Simulation summary

crystal  space group  case  theory  remark  cell volume per atom [A^3/atom]  lab value
MgIn3O  Pm-3m  -  MACE-MPA-0 (machine-learned potential)  -  20.3  -
BiBrCa$_{4}$STe  I$\bar{4}$m2  -  MACE-MPA-0 (machine-learned potential)  -  30.3  -
α-Ti  P63/mmc  -1% uniaxial strain along [0001]  spline MEAM (force field)  -  17.3  unstrained Ti (P63/mmc): volume = 17.66 Å³/atom (diffraction)
CuGePt$_{2}$  Cmmm  -  PBEsol  -  14.1  -
C$_{7}$Ge  P$\bar{4}$3m  -  GFN1-xTB (tight binding)  -  7.1  -
Sn2HfGeAs4  Cm  -  r2SCAN+D3(BJ)  -  28.5  -
CuMo$_{2}$Rh  Pmmm  -  PET-MAD-S 1.6 (machine-learned potential)  -  14.0  -
GeSi$_{3}$TaW  Amm2  -  LDA  -  14.0  -
ilmenite O$_{3}$SnTi  -  -  r2SCAN  -  15.9  -
strontium orthoplumbate  P2$_{1}$/m  -  PBEsol  -  18.5  Sr2PbO4 (Pbam): volume = 15.47 Å³/atom (diffraction)
InAlSe3  C2/m  at 1.5 GPa  SevenNet-l3i5+D3(BJ) (machine-learned potential)  -  24.4  -
AsGa$_{3}$InSb$_{3}$  R3m  (0001)-plane biaxial strain: -4.5%  PET-OMat-S (machine-learned potential)  -  28.2  -
Mg$_{2}$Te$_{3}$Zn  P6$_{3}$/mcm  -  PBEsol+U  -  26.9  -
ZnGa2SiAs4  I-42m  +2% biaxial strain in the (100) plane  PBEsol  -  22.4  -
MoSi2-type Au2Al  I4/mmm  +1% biaxial strain in the (001) plane  HSE06  -  16.6  -
rubidium germanide  P$\bar{6}$2m  -  r2SCAN  -  47.1  RbGe (P-43n): volume = 35.92 Å³/atom (296 K, diffraction)
As$_{6}$Ga$_{7}$N  R3  -  r2SCAN+D3(BJ)-ATM  -  20.4  -
InAlGaAs2Sb  Cm  -  r2SCAN+SOC  -  26.8  -
Ir$_{3}$Mo  P6$_{3}$/mmc  -  AM05  -  14.1  volume = 14.29 Å³/atom (diffraction)
Cu$_{2}$GeTe$_{4}$Zn  I$\bar{4}$2m  -  r2SCAN  -  27.2  -
α-NaFeO2-type HfN$_{2}$Sr  R$\bar{3}$m  (0001)-plane biaxial strain: +1%  CHGNet 0.3.0 (machine-learned potential)  -  14.5  -
Ge$_{2}$NiPd$_{2}$Ru  P$\bar{4}$m2  -  SevenNet-l3i5 (machine-learned potential)  -  14.7  -
Pt$_{3}$Sc$_{2}$Ta  Immm  -  SOGGA11  -  18.6  -
Ag$_{4}$Au$_{3}$  Immm  +3.6% strain applied along the [010] axis  r2SCAN  -  17.5  -
BaIrO$_{6}$Si  P312  +2% strain applied along the [11$\bar{2}$0] axis  SevenNet-l3i5 (machine-learned potential)  -  14.3  -
Cu3CdZn2S6  P3m1  -  r2SCAN  -  19.2  -
Co$_{3}$Ga$_{4}$Ge$_{4}$Ni  I$\bar{4}$2m  -  HSE06  not the ground state  14.4  -
Li3PO4  I-42m  -  GAM  -  10.0  Li3PO4 (Pnma): volume = 9.85 Å³/atom (diffraction)
Ge$_{2}$IrPt$_{5}$Si  Amm2  -  SevenNet-0 (machine-learned potential)  doubtful: it relaxed to a cell whose proportions differ from the given one's by over 8%  15.7  -
RhRu$_{2}$  R32  -  PBEsol  -  13.4  -
BiLiS$_{2}$  R$\bar{3}$m  -  r2SCAN  -  28.0  -
AuBi$_{3}$Co  P2$_{1}$/m  -  PET-OMat-S (machine-learned potential)  -  25.4  -